Simulation summary

crystal, symmetry, case, method, remark, volume [Å3/atom], expt.
rhombohedral ScYAlInO6, R3, -, SevenNet-0 (machine-learned potential), -, 13.2, -
tetragonal La2AgZnSb4, P-4m2, (001) plane strained biaxially by -2%, RPBE, -, 27.4, -
hexagonal ordered Si0.5Ge0.5, P6_3mc, (11-20) plane strained biaxially by -1.5%, PBEsol, -, 21.0, -
monoclinic ordered W0.25Mo0.75S2, Cm, -, PET-OMAD-S+D3(BJ) (machine-learned potential), -, 16.2, -
spinel Y2CdS4, Fd-3m, (001) plane strained biaxially by -1.5%, LDA, -, 23.7, -
rhombohedral TaTi4C5, R-3m, -, GFN1-xTB (tight binding), -, 9.4, -
monoclinic TaWC2, C2/m, -, PBEsol, -, 10.6, -
LiMnNbO4, Imma, -, MACE-MPA-0 (machine-learned potential), not the ground state, 12.8, -
Hf3Zr2N5, Immm, -, SevenNet-l3i5 (machine-learned potential), -, 11.9, -
B2 LuAu, Pm-3m, -, SevenNet-0 (machine-learned potential), -, 22.0, volume = 21.35 Å³/atom (diffraction)
orthorhombic LaScAl2O6, Imm2, -, PBE, -, 10.5, -
Ta2SnTiO8, I-42m, -, MACE-MPA-0+D3(BJ) (machine-learned potential), -, 11.7, -
hexagonal PbTiO3 (lead titanate), P6_3/mmc, -, PBEsol, -, 12.5, PbTiO3 (P4mm): volume = 12.63 Å³/atom (diffraction)
rhombohedral BiAlO3, R3m, (0001) plane strained biaxially by -1.2%, revTPSS, -, 10.8, -
monoclinic ordered Ta0.5Nb0.5Si2, P2, -, MACE-MPA-0 (machine-learned potential), -, 14.6, -
hexagonal BAs (boron arsenide), P6_3/mmc, (0001) plane strained biaxially by -0.5%, LDA, -, 17.3, unstrained BAs (F-43m): volume = 13.63 Å³/atom (diffraction)